EuAuBi (space group P6₃/mmc) by PBEsol+SOC (remark: doubtful: the average over energy may be far from the value at the Fermi level itself, and can even change the other way) → density of states within about 0.2 eV of the Fermi level 1.530 states/eV per atom
ordered Hf₀.₇₅Ti₀.₂₅RhSi (space group P-1) by DFT-PBEsol → formation energy -1.09 eV/atom
In₄Al₃Sb₇ (space group R3m), R3m order with 29% unlike pairs by PET-OMat-S (machine-learned potential) (remark: without LO-TO splitting) → highest zone-center phonon 302 cm-1
Ti₃Co₂Au₃ (space group P-62m), at 2 GPa by DFT-PBEsol → density of states within about 0.2 eV of the Fermi level 0.757 states/eV per atom
V₇Mo₂ (space group C2/m), at 2 GPa by DFT-r2SCAN → volume 13.7 Å³/atom
TaNb₂N₃ (space group Immm), at 3 GPa by DFT-r2SCAN → volume 10.7 Å³/atom
CrPd9Au2 (space group I4/mmm) by DFT-r2SCAN → volume 15.3 Å³/atom
Ti2Cu3 (space group I4/mmm), +2.25% shear strain between [001] and [100] by PET-OMat-S (machine-learned potential) → energy relative to the unstrained cell 1.632 meV/atom, shear stress 1.667 GPa
Ba2SrAl2SnS9 (space group P-3m1) by rSCAN → density of states within about 0.4 eV of the Fermi level 0.508 states/eV per atom
Au4B (space group R-3m) by DFT-r2SCAN → formation energy 0.28 eV/atom
ordered ZnP₀.₅As₁.₅ (space group Cmc2₁) by DFT-PBEsol → volume 21.4 Å³/atom
ordered Mg₀.₆Hg₀.₄S₀.₈Te₀.₂ (space group Imm2) by PET-OMat-S (machine-learned potential) → lowest optical phonon at the zone centre (negative if imaginary) 22.15 cm⁻¹
GaS (gallium monosulfide) (space group R-3m) by HSE06+D3 → lattice constant a 3.593 Å, lattice constant c 23.72 Å, density 3.824 g/cm³, mean distance to the nearest neighbour 2.330 Å, shortest distance from S to its first shell of neighbours 2.330 Å, longest distance from S to its first shell of neighbours 2.330 Å [experiment: a = 3.605, c = 23.45 Å (3-layer polytype, powder X-ray diffraction); GaS (hexagonal (lamellar), P63/mmc): density 3.86 g/cm³]
ordered Ga₀.₅Al₀.₅P₀.₅As₀.₅ (space group P3m1), -1.5% biaxial strain in the (0001) plane by DFT-PBEsol → lattice constant a 3.863 Å, lattice constant c 6.502 Å, density 4.004 g/cm³, mean distance to the nearest neighbour 2.372 Å, shortest distance from Al to its first shell of neighbours 2.362 Å, longest distance from Al to its first shell of neighbours 2.463 Å
Sb5AlN3As3 (space group P3m1) by DFT-r2SCAN → density 5.816 g/cm³, mean distance to the nearest neighbour 2.455 Å, lattice constant a 3.226 Å, lattice constant c 28.59 Å, mean distance from the Sb site to its first shell of neighbours 2.379 Å
MgSn₄Te₅ (space group I4/m) by DFT-PBEsol → bulk modulus 47 GPa
CaCuO2 (space group Cmmm) by vdW-DF-cx → formation energy -2.03 eV/atom
TaCr₃Al₂C₂ (space group P3m1) by HSEsol+SOC → density of states within about 0.2 eV of the Fermi level 0.318 states/eV per atom
C₆H₄N₂Se (space group P2₁/c), at 6 GPa by SOGGA11 (remark: doubtful: the result may have an error that comes from the set-up or the analysis) → electron effective mass 3.68 m_e
Y2CoNi3Si4 (space group P-4m2), +0.5% biaxial strain in the (100) plane by PBEsol+DMFT → largest lasting moment of a d shell in the paramagnet 0.333 μB, largest instantaneous moment of a d shell 1.421 μB, mass enhancement of the quasiparticles 1.287
MgCdHg2Te4 (space group P3m1) by DFT-PBEsol → volume 34.3 Å³/atom
Na₂MnTeO₆ (space group R3), spins alternating (10-11) planes by DFT-HSE06 → calculated band gap 4.14 eV
Cr4AgCdSe8 (space group F-43m) by DFT-HSE06 → calculated band gap 0.00 eV
ordered BaS₀.₂Se₀.₈ (space group Immm) by MGGAC (remark: doubtful) → electron effective mass 0.43 m_e